Computed values

With r2SCAN+rVV10, we obtain for AlPd2NaO6 (P-31m) a V/N of 13 Å³ per atom.
Calculations on CoSr4O5 (Pmmm) with r²SCAN yield a V/N of 16 Å³ per atom.
With r2SCAN+D4, we obtain for N2S3Br2 (P2_1) a V/N of 24 Å³ per atom.
Calculations on Sr2Ni2O3F2 (Fmmm) with r²SCAN yield a V/N of 13 Å³ per atom.
With r2SCAN+rVV10, we obtain for CrLiRbO4 (P6_3) a V/N of 16 Å³ per atom. As measured, it has a volume of 16.89 Å³/atom (diffraction).
With r²SCAN, we obtain for PtNiHf2 (Pmc2_1) a V/N of 17 Å³ per atom.
Calculations on LaBaTe4 (P4/nbm) with GGA-PBE yield a V/N of 36 Å³ per atom.
With r2SCAN+rVV10, we obtain for ZrCCl8 (P-1) a V/N of 26 Å³ per atom.
With r²SCAN, we obtain for CrAl6 (P312) a V/N of 15 Å³ per atom.
Calculations on Al4Ga6Au2Pt3 (I4/mmm) with r²SCAN yield a V/N of 18 Å³ per atom.
Calculations on AlB2-type YB2 (P6/mmm) with r²SCAN yield a V/N of 12 Å³ per atom. As measured, it has a volume of 12.12 Å³/atom (diffraction).
With r2SCAN+rVV10, we obtain for CuRbF3 (P4/mbm) a V/N of 14 Å³ per atom.